Boltzmann equation in r2SCAN run on Pb3GeO8 in Immm finished: share of the lattice thermal conductivity that is tunnelling between modes at 300 K by the Boltzmann equation in r2SCAN = 6.33 %, mean width of the phonons, as a share of their frequency, at 300 K by the Boltzmann equation in r2SCAN = 3.06 %
Boltzmann equation in r2SCAN run on AsMgPSi in I2_12_12_1 finished: share of the lattice thermal conductivity that is tunnelling between modes at 300 K by the Boltzmann equation in r2SCAN = 0.62 %, ratio of the best direction's lattice thermal conductivity to the worst's at 300 K by the Boltzmann equation in r2SCAN = 1.16, lattice thermal conductivity in its worst direction at 300 K by the Boltzmann equation in r2SCAN = 16.45 W/(m K), mean width of the phonons, as a share of their frequency, at 300 K by the Boltzmann equation in r2SCAN = 0.59 %, mean lattice thermal conductivity at 300 K by the Boltzmann equation in r2SCAN = 17.66 W/(m K)
Boltzmann equation in r2SCAN run on HfSiO4 in I41/amd finished: share of the lattice thermal conductivity that is tunnelling between modes at 300 K by the Boltzmann equation in r2SCAN = 2.00 %, ratio of the best direction's lattice thermal conductivity to the worst's at 300 K by the Boltzmann equation in r2SCAN = 1.15, lattice thermal conductivity in its worst direction at 300 K by the Boltzmann equation in r2SCAN = 19.34 W/(m K), mean width of the phonons, as a share of their frequency, in r2SCAN at 300 K = 1.0 %, mean lattice thermal conductivity in r2SCAN at 300 K = 20.31 W/(m K) [experiment: thermal conductivity = 13.3 W/(m K) (polycrystal, 97.6% dense, 303 K, laser flash and hot disk)]
Boltzmann equation in r2SCAN+rVV10 run on InSbS3 in Pnma finished: share of the lattice thermal conductivity that is tunnelling between modes at 300 K by the Boltzmann equation in r2SCAN = 16.00 %, mean width of the phonons, as a share of their frequency, at 300 K by the Boltzmann equation in r2SCAN = 4.30 %, mean lattice thermal conductivity at 300 K by the Boltzmann equation in r2SCAN = 1.44 W/(m K)
Boltzmann equation in r2SCAN run on BaCa2MgO8Si2 in P-3 finished: share of the lattice thermal conductivity that is tunnelling between modes at 300 K by the Boltzmann equation in r2SCAN = 13.00 %, ratio of the best direction's lattice thermal conductivity to the worst's at 300 K by the Boltzmann equation in r2SCAN = 1.18, lattice thermal conductivity in r2SCAN at 300 K in the worst direction = 3.11 W/(m K), mean width of the phonons, as a share of their frequency, at 300 K by the Boltzmann equation in r2SCAN = 2.22 %, mean lattice thermal conductivity at 300 K by the Boltzmann equation in r2SCAN = 3.30 W/(m K)
Boltzmann equation in r2SCAN run on gallium(III) antimonide finished: share of the lattice thermal conductivity that is tunnelling between modes at 300 K by the Boltzmann equation in r2SCAN = 0.44 %, ratio of the best direction's lattice thermal conductivity to the worst's at 300 K by the Boltzmann equation in r2SCAN = 1.00, lattice thermal conductivity in its worst direction at 300 K by the Boltzmann equation in r2SCAN = 37.98 W/(m K), mean width of the phonons, as a share of their frequency, at 300 K by the Boltzmann equation in r2SCAN = 0.49 %, mean lattice thermal conductivity in r2SCAN at 300 K = 37.98 W/(m K) [experiment: thermal conductivity = 0.32 W/(cm K) (zincblende, single crystal, 300 K)]
Boltzmann equation in r2SCAN run on Cu2ZnGeTeS3 in Cm finished: share of the lattice thermal conductivity that is tunnelling between modes at 300 K by the Boltzmann equation in r2SCAN = 1.76 %, ratio of the best direction's lattice thermal conductivity to the worst's at 300 K by the Boltzmann equation in r2SCAN = 1.25, lattice thermal conductivity in r2SCAN at 300 K in the worst direction = 5.82 W/(m K), mean width of the phonons, as a share of their frequency, at 300 K by the Boltzmann equation in r2SCAN = 2.70 %, mean lattice thermal conductivity at 300 K by the Boltzmann equation in r2SCAN = 6.49 W/(m K)
Boltzmann equation in r2SCAN+rVV10 run on Cd2GeSe4 in I-4 finished: share of the lattice thermal conductivity that is tunnelling between modes at 300 K by the Boltzmann equation in r2SCAN = 1.61 %, ratio of the best direction's lattice thermal conductivity to the worst's at 300 K by the Boltzmann equation in r2SCAN = 1.60, lattice thermal conductivity in its worst direction at 300 K by the Boltzmann equation in r2SCAN = 2.57 W/(m K), mean width of the phonons, as a share of their frequency, at 300 K by the Boltzmann equation in r2SCAN = 1.14 %, mean lattice thermal conductivity in r2SCAN with dispersion forces at 300 K = 3.61 W/(m K)
Boltzmann equation in r2SCAN run on chalcopyrite BeP2Si finished: share of the lattice thermal conductivity that is tunnelling between modes at 300 K by the Boltzmann equation in r2SCAN = 0.39 %, ratio of the best direction's lattice thermal conductivity to the worst's at 300 K by the Boltzmann equation in r2SCAN = 1.06, lattice thermal conductivity in its worst direction at 300 K by the Boltzmann equation in r2SCAN = 124.01 W/(m K), mean width of the phonons, as a share of their frequency, in r2SCAN at 300 K = 0.2 %, mean lattice thermal conductivity at 300 K by the Boltzmann equation in r2SCAN = 126.51 W/(m K)
Boltzmann equation in r2SCAN run on Ca2Ge2O10TiZr in P-1 finished: share of the lattice thermal conductivity that is tunnelling between modes at 300 K by the Boltzmann equation in r2SCAN = 19.19 %, ratio of the best direction's lattice thermal conductivity to the worst's at 300 K by the Boltzmann equation in r2SCAN = 1.51, lattice thermal conductivity in its worst direction at 300 K by the Boltzmann equation in r2SCAN = 2.48 W/(m K), mean width of the phonons, as a share of their frequency, in r2SCAN at 300 K = 3.2 %, mean lattice thermal conductivity at 300 K by the Boltzmann equation in r2SCAN = 3.20 W/(m K)
Boltzmann equation in r2SCAN run on strontium zirconium nitride (SrZrN2) in R-3m finished: share of the lattice thermal conductivity that is tunnelling between modes at 300 K by the Boltzmann equation in r2SCAN = 8.52 %, ratio of the best direction's lattice thermal conductivity to the worst's at 300 K by the Boltzmann equation in r2SCAN = 1.33, lattice thermal conductivity in its worst direction at 300 K by the Boltzmann equation in r2SCAN = 3.72 W/(m K), mean width of the phonons, as a share of their frequency, in r2SCAN at 300 K = 6.5 %, mean lattice thermal conductivity in r2SCAN at 300 K = 4.54 W/(m K)
Boltzmann equation in r2SCAN run on intermetallic OsSn in P2_13 finished: share of the lattice thermal conductivity that is tunnelling between modes at 300 K by the Boltzmann equation in r2SCAN = 3.53 %, ratio of the best direction's lattice thermal conductivity to the worst's at 300 K by the Boltzmann equation in r2SCAN = 1.00, lattice thermal conductivity in its worst direction at 300 K by the Boltzmann equation in r2SCAN = 3.41 W/(m K), mean width of the phonons, as a share of their frequency, at 300 K by the Boltzmann equation in r2SCAN = 1.46 %, mean lattice thermal conductivity in r2SCAN at 300 K = 3.41 W/(m K)
Boltzmann equation in r2SCAN+rVV10 run on bismuth copper telluride (BiCuTe2) in Pnma finished: share of the lattice thermal conductivity that is tunnelling between modes at 300 K by the Boltzmann equation in r2SCAN = 6.08 %, ratio of the best direction's lattice thermal conductivity to the worst's at 300 K by the Boltzmann equation in r2SCAN = 2.72, lattice thermal conductivity in its worst direction at 300 K by the Boltzmann equation in r2SCAN = 0.66 W/(m K), mean width of the phonons, as a share of their frequency, at 300 K by the Boltzmann equation in r2SCAN = 3.13 %, mean lattice thermal conductivity at 300 K by the Boltzmann equation in r2SCAN = 1.20 W/(m K)
Boltzmann equation in r2SCAN run on perovskite CrMn2O6Sb finished: share of the lattice thermal conductivity that is tunnelling between modes at 300 K by the Boltzmann equation in r2SCAN = 14.55 %, mean width of the phonons, as a share of their frequency, in r2SCAN at 300 K = 3.0 %
Boltzmann equation in r2SCAN run on yttrium aluminum oxide (Y4Al4O11) in P1 finished: share of the lattice thermal conductivity that is tunnelling between modes at 300 K by the Boltzmann equation in r2SCAN = 7.00 %, ratio of the best direction's lattice thermal conductivity to the worst's at 300 K by the Boltzmann equation in r2SCAN = 1.41, lattice thermal conductivity in its worst direction at 300 K by the Boltzmann equation in r2SCAN = 7.39 W/(m K), mean width of the phonons, as a share of their frequency, at 300 K by the Boltzmann equation in r2SCAN = 1.70 %, mean lattice thermal conductivity in r2SCAN at 300 K = 9.09 W/(m K)
Boltzmann equation in r2SCAN run on Ba2CF2N2 in P-3m1 finished: share of the lattice thermal conductivity that is tunnelling between modes at 300 K by the Boltzmann equation in r2SCAN = 8.60 %, ratio of the best direction's lattice thermal conductivity to the worst's at 300 K by the Boltzmann equation in r2SCAN = 2.04, lattice thermal conductivity in its worst direction at 300 K by the Boltzmann equation in r2SCAN = 1.22 W/(m K), mean width of the phonons, as a share of their frequency, at 300 K by the Boltzmann equation in r2SCAN = 5.16 %, mean lattice thermal conductivity at 300 K by the Boltzmann equation in r2SCAN = 2.07 W/(m K)
Boltzmann equation in r2SCAN+rVV10 run on LaY3S6 in P21/m finished: share of the lattice thermal conductivity that is tunnelling between modes at 300 K by the Boltzmann equation in r2SCAN = 5.90 %, ratio of the best direction's lattice thermal conductivity to the worst's at 300 K by the Boltzmann equation in r2SCAN = 1.80, lattice thermal conductivity in its worst direction at 300 K by the Boltzmann equation in r2SCAN = 2.85 W/(m K), mean width of the phonons, as a share of their frequency, at 300 K by the Boltzmann equation in r2SCAN = 1.40 %, mean lattice thermal conductivity at 300 K by the Boltzmann equation in r2SCAN = 3.89 W/(m K)
Boltzmann equation in r2SCAN run on zinc scandium selenide (ZnSc2Se4) in Fd-3m finished: share of the lattice thermal conductivity that is tunnelling between modes at 300 K by the Boltzmann equation in r2SCAN = 3.75 %, ratio of the best direction's lattice thermal conductivity to the worst's at 300 K by the Boltzmann equation in r2SCAN = 1.00, lattice thermal conductivity in r2SCAN at 300 K in the worst direction = 6.62 W/(m K), mean width of the phonons, as a share of their frequency, at 300 K by the Boltzmann equation in r2SCAN = 1.39 %, mean lattice thermal conductivity at 300 K by the Boltzmann equation in r2SCAN = 6.62 W/(m K)
Boltzmann equation in r2SCAN run on gadolinium molybdenum oxide (Gd4Mo4O11) in Pbam finished: share of the lattice thermal conductivity that is tunnelling between modes at 300 K by the Boltzmann equation in r2SCAN = 6.49 %, mean width of the phonons, as a share of their frequency, in r2SCAN at 300 K = 0.9 %
Boltzmann equation in r2SCAN run on As4Si2Sr3 in C2/c finished: share of the lattice thermal conductivity that is tunnelling between modes at 300 K by the Boltzmann equation in r2SCAN = 6.41 %, ratio of the best direction's lattice thermal conductivity to the worst's at 300 K by the Boltzmann equation in r2SCAN = 1.44, lattice thermal conductivity in its worst direction at 300 K by the Boltzmann equation in r2SCAN = 2.66 W/(m K), mean width of the phonons, as a share of their frequency, at 300 K by the Boltzmann equation in r2SCAN = 1.03 %, mean lattice thermal conductivity at 300 K by the Boltzmann equation in r2SCAN = 3.15 W/(m K), mean lattice thermal conductivity in r2SCAN at 300 K in grains of 50 nm = 1.9 W/(m K)
Boltzmann equation in r2SCAN run on silver zinc indium telluride (AgZn2InTe4) in I-42m finished: share of the lattice thermal conductivity that is tunnelling between modes at 300 K by the Boltzmann equation in r2SCAN = 2.28 %, ratio of the lattice thermal conductivity in r2SCAN at 300 K in the best direction to that in the worst = 1.06, lattice thermal conductivity in r2SCAN at 300 K in the worst direction = 3.62 W/(m K), mean width of the phonons, as a share of their frequency, in r2SCAN at 300 K = 1.7 %, mean lattice thermal conductivity at 300 K by the Boltzmann equation in r2SCAN = 3.77 W/(m K)
Boltzmann equation in r2SCAN+rVV10 run on silver cadmium aluminum telluride (AgCdAlTe3) in Cm finished: share of the lattice thermal conductivity that is tunnelling between modes at 300 K by the Boltzmann equation in r2SCAN = 3.56 %, ratio of the lattice thermal conductivity in r2SCAN with dispersion forces at 300 K in the best direction to that in the worst = 1.29, lattice thermal conductivity in r2SCAN with dispersion forces at 300 K in the worst direction = 1.59 W/(m K), mean width of the phonons, as a share of their frequency, in r2SCAN with dispersion forces at 300 K = 3.3 %, mean lattice thermal conductivity at 300 K by the Boltzmann equation in r2SCAN = 1.77 W/(m K)
Boltzmann equation in r2SCAN run on trigonal lithium metaniobate finished: share of the lattice thermal conductivity that is tunnelling between modes at 300 K by the Boltzmann equation in r2SCAN = 10.13 %, ratio of the best direction's lattice thermal conductivity to the worst's at 300 K by the Boltzmann equation in r2SCAN = 1.34, lattice thermal conductivity in r2SCAN at 300 K in the worst direction = 4.12 W/(m K), mean width of the phonons, as a share of their frequency, at 300 K by the Boltzmann equation in r2SCAN = 2.99 %, mean lattice thermal conductivity at 300 K by the Boltzmann equation in r2SCAN = 4.59 W/(m K) [experiment: thermal conductivity = 0.042 W/(cm K) (300 K)]
Boltzmann equation in r2SCAN run on CSY2 in R-3m finished: share of the lattice thermal conductivity that is tunnelling between modes at 300 K by the Boltzmann equation in r2SCAN = 1.00 %, ratio of the best direction's lattice thermal conductivity to the worst's at 300 K by the Boltzmann equation in r2SCAN = 1.33, lattice thermal conductivity in its worst direction at 300 K by the Boltzmann equation in r2SCAN = 9.97 W/(m K), mean width of the phonons, as a share of their frequency, at 300 K by the Boltzmann equation in r2SCAN = 1.45 %, mean lattice thermal conductivity in r2SCAN at 300 K = 12.2 W/(m K)
Boltzmann equation in r2SCAN run on potassium magnesium antimonide (KMgSb) in P4/nmm finished: share of the lattice thermal conductivity that is tunnelling between modes at 300 K by the Boltzmann equation in r2SCAN = 2.16 %, ratio of the best direction's lattice thermal conductivity to the worst's at 300 K by the Boltzmann equation in r2SCAN = 3.15, lattice thermal conductivity in its worst direction at 300 K by the Boltzmann equation in r2SCAN = 1.54 W/(m K), mean width of the phonons, as a share of their frequency, in r2SCAN at 300 K = 1.4 %, mean lattice thermal conductivity at 300 K by the Boltzmann equation in r2SCAN = 3.75 W/(m K)
Boltzmann equation in r2SCAN+rVV10 run on O9Te4 in R-3 finished: share of the lattice thermal conductivity that is tunnelling between modes at 300 K by the Boltzmann equation in r2SCAN = 13.00 %, ratio of the lattice thermal conductivity in r2SCAN with dispersion forces at 300 K in the best direction to that in the worst = 2.94, lattice thermal conductivity in its worst direction at 300 K by the Boltzmann equation in r2SCAN = 1.15 W/(m K), mean width of the phonons, as a share of their frequency, in r2SCAN with dispersion forces at 300 K = 1.9 %, mean lattice thermal conductivity at 300 K by the Boltzmann equation in r2SCAN = 2.65 W/(m K)
Boltzmann equation in r2SCAN run on Au2GeO3 in Cmc2_1 finished: share of the lattice thermal conductivity that is tunnelling between modes at 300 K by the Boltzmann equation in r2SCAN = 3.28 %, mean width of the phonons, as a share of their frequency, at 300 K by the Boltzmann equation in r2SCAN = 2.68 %
Boltzmann equation in r2SCAN run on ferroelectric LiTaO3 in R3c finished: share of the lattice thermal conductivity that is tunnelling between modes at 300 K by the Boltzmann equation in r2SCAN = 6.26 %, ratio of the lattice thermal conductivity in r2SCAN at 300 K in the best direction to that in the worst = 1.39, lattice thermal conductivity in r2SCAN at 300 K in the worst direction = 5.95 W/(m K), mean width of the phonons, as a share of their frequency, in r2SCAN at 300 K = 2.6 %, mean lattice thermal conductivity at 300 K by the Boltzmann equation in r2SCAN = 6.73 W/(m K) [experiment: thermal conductivity = 4.2 W/(m K) (single crystal)]
Boltzmann equation in r2SCAN run on Ca2Zr7O16 in R-3 finished: share of the lattice thermal conductivity that is tunnelling between modes at 300 K by the Boltzmann equation in r2SCAN = 16.50 %, ratio of the best direction's lattice thermal conductivity to the worst's at 300 K by the Boltzmann equation in r2SCAN = 1.04, lattice thermal conductivity in r2SCAN at 300 K in the worst direction = 4.54 W/(m K), mean width of the phonons, as a share of their frequency, at 300 K by the Boltzmann equation in r2SCAN = 2.80 %, mean lattice thermal conductivity at 300 K by the Boltzmann equation in r2SCAN = 4.66 W/(m K)
Boltzmann equation in r2SCAN+rVV10 run on AsSeSi in P-1 finished: share of the lattice thermal conductivity that is tunnelling between modes at 300 K by the Boltzmann equation in r2SCAN = 1.01 %, ratio of the best direction's lattice thermal conductivity to the worst's at 300 K by the Boltzmann equation in r2SCAN = 12.63, lattice thermal conductivity in its worst direction at 300 K by the Boltzmann equation in r2SCAN = 1.05 W/(m K), mean width of the phonons, as a share of their frequency, at 300 K by the Boltzmann equation in r2SCAN = 1.05 %, mean lattice thermal conductivity in r2SCAN with dispersion forces at 300 K = 6.48 W/(m K)
Boltzmann equation in r2SCAN run on hafnium tin oxide (Hf3SnO8) in P2 finished: share of the lattice thermal conductivity that is tunnelling between modes at 300 K by the Boltzmann equation in r2SCAN = 2.68 %, ratio of the best direction's lattice thermal conductivity to the worst's at 300 K by the Boltzmann equation in r2SCAN = 1.55, lattice thermal conductivity in its worst direction at 300 K by the Boltzmann equation in r2SCAN = 8.49 W/(m K), mean width of the phonons, as a share of their frequency, at 300 K by the Boltzmann equation in r2SCAN = 1.28 %, mean lattice thermal conductivity in r2SCAN at 300 K = 11.4 W/(m K)
Boltzmann equation in r2SCAN run on O6Si2Zr in C2/c finished: share of the lattice thermal conductivity that is tunnelling between modes at 300 K by the Boltzmann equation in r2SCAN = 4.00 %, ratio of the best direction's lattice thermal conductivity to the worst's at 300 K by the Boltzmann equation in r2SCAN = 1.64, lattice thermal conductivity in its worst direction at 300 K by the Boltzmann equation in r2SCAN = 7.43 W/(m K), mean width of the phonons, as a share of their frequency, in r2SCAN at 300 K = 1.2 %, mean lattice thermal conductivity at 300 K by the Boltzmann equation in r2SCAN = 9.25 W/(m K)